Q: What does PET-OMat-S+D3(BJ) (machine-learned potential) give for trigonal strontium calcium selenide (SrCa$_2$Se$_3$) [P-3m1, trigonal]?
A: The lowest zone-center optical phonon frequency (negative if imaginary) is 88.11 cm^-1, the isotropic average of the lattice thermal conductivity tensor at room temperature is 8.451 W/mK, the phonon thermal conductivity perpendicular to the c-axis at room temperature is 8.548 W/mK, the lattice thermal conductivity κ$_L$ along c at room temperature is 8.257 W/mK and the mean phonon thermal conductivity κ$_{ph}$ at room temperature, excluding phonon-isotope scattering is 8.966 W/mK.

Q: What does PET-OMat-S (machine-learned potential) give for orthorhombic molybdenum indium antimonide (Mo$_2$In$_3$Sb) [Fmm2, orthorhombic]?
A: The volume per atom is 21.6 Å3/atom.

Q: What does HISS give for titanium dioxide(B) [C2/m, monoclinic] (uniaxial strain ε = +1.5% along [001])?
A: The computed E$_g$^dir is 5.361 eV.
As measured, unstrained TiO2 (anatase, I41/amd) has a smallest direct gap of 3.5 eV.

Task: estimate the rVV10 result for hexagonal molybdenum ditelluride (MoTe$_2$) [P-6m2, hexagonal].
Answer: volume per atom 28.9 Å3/atom
Measurements on MoTe2 (P63/mmc) find a volume of 24.96 Å³/atom (diffraction).

Q: What does r²SCAN+SOC give for BaPtZnGe2 [I-4m2]?
A: The N(E) within ~0.2 eV of E$_F$ is 0.399 states/eV per atom.

Q: What does PBEsol+D3(BJ) give for AsTeBr [P63mc]?
A: The harmonic average of the effective mass of holes over crystal directions is 0.436 m_e.

Task: estimate the DFT-r2SCAN result for cubic Li-Nb-Pt-Zn compound LiNbPtZn [F-43m, cubic].
Answer: computed E$_g$^dir 0.991 eV

Q: What does DFT-r2SCAN give for orthorhombic magnesium zinc oxide (MgZn$_3$O$_4$) [Pmm2, orthorhombic]?
A: The volume per atom is 11.8 Å3/atom.